Q: What does LC-ωPBE give for CsCl-type CsI (Pm-3m) (on the r2SCAN+rVV10 structure)?
A: The theoretical minimum direct band gap is 9.91 eV.
Experimentally, it has a band gap of 6.14 eV (at 9 K, by three-photon spectroscopy, on a single crystal).

Task: estimate the LDA result for ZrW2O8 (zirconium tungstate) (No. 198).
Answer: isotropic modulus of rigidity 28.4 GPa, polycrystalline Young's modulus E 78.2 GPa, ν_iso 0.376, second-order elastic constant C11 157 GPa, second-order elastic constant C12 79.1 GPa and second-order elastic constant C13 79.1 GPa
In experiments on it, the C11 is 127.6 GPa (alpha, cubic, single crystal, 300 K, pulse-echo ultrasound) and the C12 is 75.5 GPa (0 K, resonant ultrasound).

Q: What does BLYP give for CePO4 (cerium(III) phosphate) (No. 14)?
A: The bulk modulus K is 97 GPa.
As measured, it has a bulk modulus of 121 GPa (polycrystal).

Q: What does rev-vdW-DF2 give for NaYTe4O10 (P42/nbc)?
A: The atomic volume is 17 Å^3/atom.
As measured, it has a volume of 16.82 Å³/atom (298 K, diffraction).

Task: estimate the r2SCAN0 result for K4Nb2S11 (No. 29).
Answer: theoretical energy band gap 3.2 eV

Q: What does PBE0 give for Ta2NiS5 (tantalum nickel sulfide) (No. 63)?
A: The atomic volume is 22 Å^3/atom.

Task: estimate the HSE06+D3 result for cubic Laves phase NbCo2.
Answer: spin moment at the Nb site 0.51 μB and spin moment at the Co site 2.08 μB

Q: What does rVV10 give for K4Si23 (Pm-3n)?
A: The longitudinal velocity of sound is 7.47 km s⁻¹, the transverse elastic wave velocity is 4.54 km s⁻¹ and the Debye temperature TD is 543 K.
Experiment gives it a Debye temperature of 577 K (type-I clathrate).